DFT results

formula & symmetry & case & method & remark & result & experiment \\
\hline
Ba3SiO & Imma & neutral Vac_O, 30-atom cell & HSE06 & - & theoretical largest gap near EF 0.336 eV; theoretical ε(lowest unoccupied) − ε(highest occupied) 0.000 eV & undoped Ba3SiO (orthorhombic inverse perovskite, Pnma): band gap 0.62 eV (ceramic, 300 K, diffuse reflectance) \\
CuAsO4 & C2/c & neutral Vac_O (site 1 of 2), 36-atom cell & r2SCAN+D4 & - & theoretical largest gap near EF 1.090 eV; theoretical ε(lowest unoccupied) − ε(highest occupied) 1.090 eV & - \\
CoC4N2H4Cl2 & - & As_C in a sheet, 1 in 8 & HISS & doubtful: the run may have ended in a false, metastable or unconverged electronic or spin state & theoretical largest gap near EF 1.646 eV; theoretical ε(lowest unoccupied) − ε(highest occupied) 1.345 eV; total spin magnetic moment of the cell 1 Bohr magnetons; maximum local spin moment 0.918 Bohr magnetons & - \\
BaLaAuTe3 & P21/m & - & r²SCAN & - & theoretical largest gap near EF 0.682 eV; theoretical ε(lowest unoccupied) − ε(highest occupied) 0.682 eV & - \\
defect chalcopyrite CdAl2S4 & - & - & HSE06+D3(BJ) & - & theoretical largest gap near EF 3.968 eV; theoretical ε(lowest unoccupied) − ε(highest occupied) 3.968 eV & band gap 4.2 eV (tetragonal, approximate) \\
FeSi2 & Cmce & Os substituting for Fe (site 2 of 2), 1 in 8 & r²SCAN & - & theoretical largest gap near EF 0.815 eV; theoretical ε(lowest unoccupied) − ε(highest occupied) 0.815 eV & undoped FeSi2 (β, Cmce): band gap 0.89 eV (direct, optical absorption) \\
Th2S2SeH2 & - & Bi substituting for Se in a sheet, 1 in 4 & HSE06 & doubtful: differences from other cells or methods may come from unequal k-meshes, smearings or other settings & theoretical largest gap near EF 2.281 eV; theoretical ε(lowest unoccupied) − ε(highest occupied) 0.434 eV & - \\
Pb3Sn3SSe5 & P3m1 & neutral Vac_Sn (site 1 of 3), 36-atom cell & LAK & - & theoretical largest gap near EF 0.525 eV; theoretical ε(lowest unoccupied) − ε(highest occupied) 0.000 eV & - \\
Sc2BiSbTe6 & - & Br_Te (site 1 of 6) in a sheet, 1 in 12 & PBEsol & doubtful: the moment doesn't fit the electron count, so bands are partly filled on this k-mesh & theoretical largest gap near EF 1.098 eV; theoretical ε(lowest unoccupied) − ε(highest occupied) 0.000 eV & - \\
SnSi6 & C2/m & neutral Li_i, 42-atom cell & HSE06 & - & theoretical largest gap near EF 0.574 eV; theoretical ε(lowest unoccupied) − ε(highest occupied) 0.000 eV & - \\
K2BaMnV2O8 & P-3m1 & - & B3LYP & - & theoretical largest gap near EF 4.290 eV; theoretical ε(lowest unoccupied) − ε(highest occupied) 4.290 eV; maximum local spin moment 4.408 Bohr magnetons & - \\
TcCl3 & R-3m & Ru_Tc, 1 in 6 & r2SCAN+D3(BJ) & doubtful: the cells may be in different spin or electronic states, so their differences needn't come from the stated change & theoretical largest gap near EF 0.630 eV; theoretical ε(lowest unoccupied) − ε(highest occupied) 0.630 eV & - \\
Hg3Zn4Te7 & Cm & - & M06 & - & theoretical largest gap near EF 1.479 eV; theoretical ε(lowest unoccupied) − ε(highest occupied) 1.479 eV & - \\
SrMg2I6 & - & Cl substituting for I (next to 2 Mg and 1 Sr) in a sheet, 1 in 18 & HSE12s & - & theoretical largest gap near EF 4.550 eV; theoretical ε(lowest unoccupied) − ε(highest occupied) 4.550 eV & - \\
Eu3B2O6 & R-3c & Al substituting for B, 1 in 8 & r2SCANh & - & theoretical largest gap near EF 1.411 eV; theoretical ε(lowest unoccupied) − ε(highest occupied) 0.239 eV; total spin magnetic moment of the cell 82 Bohr magnetons; maximum local spin moment 6.719 Bohr magnetons & - \\
ThNAt & P4/nmm & neutral Vac_N, 24-atom cell & DSH & - & theoretical largest gap near EF 1.554 eV; theoretical ε(lowest unoccupied) − ε(highest occupied) 0.787 eV; total spin magnetic moment of the cell 1 Bohr magnetons; maximum local spin moment 0.097 Bohr magnetons & - \\
AgZn2GaSe4 & Pm & Pb_Ga, 1 in 4 & r2SCAN+rVV10 & - & theoretical largest gap near EF 0.986 eV; theoretical ε(lowest unoccupied) − ε(highest occupied) 0.000 eV & - \\
zinc-blende GaN & - & Mn_Ga, 1 in 16 & HSE06 & - & theoretical largest gap near EF 1.838 eV; theoretical ε(lowest unoccupied) − ε(highest occupied) 0.000 eV; total spin magnetic moment of the cell 4 Bohr magnetons; maximum local spin moment 3.966 Bohr magnetons & undoped GaN (zincblende, F-43m): band gap 3.3 eV (direct) \\
Cd2Zn5Te7 & P1 & Sb_Te (site 7 of 7), 1 in 14 & r2SCAN+D3(BJ)-ATM & - & theoretical largest gap near EF 1.460 eV; theoretical ε(lowest unoccupied) − ε(highest occupied) 0.000 eV & - \\
β-GaSe & P63/mmc & Be_Ga, 1 in 16 & HSE06+D3(BJ) & - & theoretical largest gap near EF 1.367 eV; theoretical ε(lowest unoccupied) − ε(highest occupied) 0.000 eV & undoped GaSe (P63/mmc): band gap 2.0 eV \\
B6N5P & Pmm2 & neutral P vacancy, 48-atom cell & vdW-DF3-opt2 & - & theoretical largest gap near EF 2.176 eV; theoretical ε(lowest unoccupied) − ε(highest occupied) 0.000 eV & - \\
BaY2O4 & Fd-3m & neutral Vac_O, 28-atom cell & HISS & - & theoretical largest gap near EF 3.833 eV; theoretical ε(lowest unoccupied) − ε(highest occupied) 1.796 eV & - \\
CaIn2SnO6 & R3 & neutral Ca_i, 30-atom cell & TPSS & - & theoretical largest gap near EF 0.985 eV; theoretical ε(lowest unoccupied) − ε(highest occupied) 0.099 eV & - \\
Ba2LaTaO6 & R-3 & Mg_Ta, 1 in 4 & RS-DDH & - & theoretical largest gap near EF 3.764 eV; theoretical ε(lowest unoccupied) − ε(highest occupied) 0.677 eV; total spin magnetic moment of the cell 3 Bohr magnetons; maximum local spin moment 0.471 Bohr magnetons & - \\